Simulation summary

DFT-PBE gives Fe<sub>17</sub>Y<sub>2</sub>C [C2/m] a unit cell dimension a of 9.592 Å, a unit-cell parameter b of 8.592 Å, a length of lattice vector c of 6.399 Å and a conventional-cell β of 99.00 degrees.
DFT-PBE gives La2MnAlO6 [R-3] a magnetic moment of 0.4 μB per atom.
GW (G0W0 from PBE) predicts that ordered Sc<sub>0.5</sub>Ga<sub>0.5</sub>N [P3m1] (at 5 GPa) has a calculated smallest direct gap of 3.322 eV.
DFT-PBE predicts that LuAu2In [Fm-3m] has a mean atomic volume of 21 Å^3/atom. When LuAu2In (Fm-3m) is measured, the volume is 19.84 Å³/atom (diffraction).
DFT (LDA) predicts that Cu<sub>6</sub>WZr [Pmm2] has an electronic density of states near the Fermi level (within about 0.2 eV) of 0.388 states/eV per atom.
DFT-PBE gives ordered Mg<sub>0.5</sub>Zn<sub>0.5</sub>O [P3m1] a density ρ of 4.114 g/cm³, a mean nearest-neighbour distance of 1.996 Å, a unit cell dimension a of 3.300 Å, a length of lattice vector c of 5.208 Å and a ⟨d<sub>NN</sub>⟩ (O site, 4-fold coordination) of 1.999 Å.
PBE+U predicts that Ba2CaCr2O7 [Cmcm] has a unit cell dimension a of 20.77 Å, a unit-cell parameter b of 5.579 Å and a length of lattice vector c of 5.583 Å.
DFT-HSE06 gives BaAl2HfO6 [R32] a calculated electronic band gap of 4.6 eV.
MACE-MPA-0 (machine-learned potential) predicts that LuTaO4 [C2] has a modulus of rigidity (Hill average) of 59.90 GPa, a Hill Young's modulus E<sub>H</sub> of 157.5 GPa, a max. Γ phonon freq. (computed cell) of 809.6 cm-1, a configurational energy (P2/c ordering taken as zero) of 61.15 meV atom⁻¹, an isotropic Poisson ratio (VRH) of 0.315 and a longitudinal acoustic velocity (polycrystalline average) of 4.931 km/s.
DFT-PBEsol gives CdMgGa4O8 [F-43m] (-2% biaxial strain in the (001) plane) a conduction-band effective mass of 0.24 m₀.
LAK predicts that ordered Mg<sub>0.375</sub>Zn<sub>0.625</sub>O [Pm] has a calculated electronic band gap of 2.3 eV.
MACE-MPA-0+D3(BJ) (machine-learned potential) gives ordered Hg<sub>0.5</sub>Zn<sub>0.5</sub>Te [R3m] a C<sub>44</sub> of 13.23 GPa, an isotropic Poisson ratio (VRH) of 0.347, a longitudinal acoustic velocity (polycrystalline average) of 3.120 km/s, a transverse sound velocity v<sub>t</sub> of the polycrystalline aggregate of 1.509 km/s and a Debye temperature from elastic wave velocities of 159.3 K.